DFT results

Within LDA, the neutral Te_Bi defect in GeBiSbTe4 (R3m) (28-atom supercell, elemental reference states) (remark: doubtful: it includes the strain energy of another functional's geometry) is found to have a defect formation energy of 1.06 eV.

Within GGA-PBE, Ga5P4As (Imm2) is found to have a theoretical largest energy gap near the Fermi level of 1.216 eV and a theoretical occupied-unoccupied gap of 1.216 eV. In experiments on Ga5P4As (alloy, F-43m), the band gap is 2.2 eV (300 K).

Within HSE, La2YH6F3 (R-3m) is found to have a theoretical energy band gap of 3.01 eV.

Within HSE, a nanosheet of CdCoBr4 is found to have a maximum local spin moment of 2.687 Bohr magnetons.

Within PET-MAD-S 1.6 (machine-learned potential), a (100)-oriented surface of epsilon-Cu3Sn (Pmmn) (8.5 Å thick film) is found to have a surface energy σ of 1.07 J m⁻².

Within GGA-PBE, the (001) surface of ZnSnO3 (C2/m) (7.5 Å film) is found to have a CBM depth below vacuum of 5.70 eV.

A slab cut parallel to the (101) plane of Al2Cu (thickness of about 8 Å, with substitution of the outermost Cu by Rh) was studied in GGA-PBEsol, where its density of electronic states g(E) within roughly 0.2 eV on either side of the Fermi level equals 0.442 states/eV per atom.

Within PBE+D3(BJ), Hf2ZrS4Te2 (C2/m) is found to have a bulk modulus B_0 of 31 GPa.

The neutral V_Mo defect in WMoS4 (P-6m2) (supercell of 24 atoms) was studied in rVV10 (remark: doubtful: the moment doesn't fit the electron count, so bands are partly filled on this k-mesh), where its total magnetization of the cell equals 1.809 Bohr magnetons and its maximum local spin moment equals 0.261 Bohr magnetons.

Within LDA, a (110)-oriented surface of B2 MgAu (4.6 Å thick film) is found to have a surface energy σ of 1.30 J m⁻².

Ti4IrNi3Si4 (Pm) was studied in r²SCAN, where its density of electronic states g(E) within roughly 0.4 eV on either side of the Fermi level equals 0.567 states/eV per atom.

The As_S defect in Zn2SeS (P-4m2) (1 out of 8) was studied in GGA-PBE (remark: doubtful), where its energy of substitution equals 2.25 eV.

Within r²SCAN, Sn substituting for Mo (site 3 of 5) in WMo7N8 (Pmm2) (1 in 14) is found to have an energy of substitution of 3.75 eV.

Within vdW-DF, a (110)-oriented surface of CdTe (9.1 Å thick film) is found to have an IP of 5.28 eV. Experiment gives it an ionisation energy of 5.78 eV ((110) face).

Within r²SCAN, YBiSbO4Br (I4/mmm) is found to have a theoretical energy band gap of 1.41 eV.

Within B3LYP, TiO2 (Pnma) is found to have a theoretical energy band gap of 4.81 eV. Experimentally, TiO2 (anatase, I41/amd) has a band gap of 3.2 eV (bulk).

A (100)-oriented surface of CsCNS (Pnma) (11.9 Å thick film) was studied in HSE06@PBE, where its CBM depth below vacuum equals 1.12 eV.

Within r²SCAN, the Cu_Cd defect in CdAl2O4 (I4_1/amd) (1 out of 4) is found to have a total magnetization of the cell of 1 Bohr magnetons and a maximum local spin moment of 0.699 Bohr magnetons.

Within SevenNet-l3i5 (machine-learned potential), the neutral V_K defect in cubic perovskite KMgF3 (35-atom supercell, elemental reference states) is found to have a defect formation energy of 5.50 eV.

Within GGA-PBEsol, the O_N defect (site 1 of 2) in Hf5C2N3 (C2/m) (1 out of 9) is found to have a density of electronic states g(E) within roughly 0.4 eV on either side of the Fermi level of 0.230 states/eV per atom.

Within r²SCAN+SOC, the Bi_Mo defect (site 2 of 2) in delta-MoN (P6_3mc) (1 out of 16) is found to have a density of electronic states g(E) within roughly 0.4 eV on either side of the Fermi level of 0.429 states/eV per atom.

AlIn3Ga2Sb6 (P1) was studied in r²SCAN, where its m_h* (harmonic average over directions) equals 0.075 m0 and its formation energy referenced to the Cc phases of In2GaSb3 and Al2GaSb3 equals 2.852 meV/atom.

A (110)-oriented surface of Ti2PtZn (P4mm) (6.8 Å thick film) was studied in GGA-PBE, where its vacuum work function equals 4.41 eV.

Within GGA-PBEsol, the In_Sn defect (site 3 of 5) in Sn5Ge4Si (Cm) (1 out of 15) is found to have an energy of substitution of 0.19 eV.

A (100)-oriented surface of TaAsP (C2/m) (8.0 Å thick film) was studied in r²SCAN, where its surface energy σ equals 1.46 J m⁻².

CdI2-type MgCl2 was studied in LDA, where its theoretical energy band gap equals 5.16 eV. In the lab, MgCl2 (R-3m) shows a band gap of 9.2 eV.

Within GGA-PBEsol, the neutral V_Cs defect in NaCl-type CsF (in the fluorine-rich limit, using a cell of 32 atoms) is found to have a defect formation energy of 0.00 eV.

A (101)-oriented surface of CuO (P4_2/mmc) (5.0 Å thick film) was studied in BLYP+U (remark: doubtful: it includes the strain energy of another functional's geometry), where its surface energy σ equals 0.26 J m⁻².

Within GGA-PBE, rock-salt TaC is found to have a unit-cell edge length a of 4.479 Å, a density ρ of 14.27 g/cm³, a nearest-neighbor distance averaged over all atoms of 2.239 Å and a mean nearest-neighbour (NN) distance of tantalum for a coordination number of 6 of 2.239 Å. When it is measured, a = 4.455 Å (cubic) and the density is 14.5 g/cm³ (fcc).

Within PBE+D3(BJ), a nanosheet of W2MoS6 (Cm) (layer count 2) is found to have a cleavage energy E_cl of 0.56 J m⁻².

Within GGA-PBE, Zn15P2S13 (P1) (small pair separation) is found to have a closest separation of the P atom pair of 3.827 Å.

Within PBE+D3(BJ), a nanosheet of MoPBr (P6_3mc) (thickness 1 layer) is found to have a nearest-neighbor distance averaged over all atoms of 2.509 Å, a thickness t measured between outermost atomic centres of 3.443 Å and a unit-cell edge length a of 3.216 Å.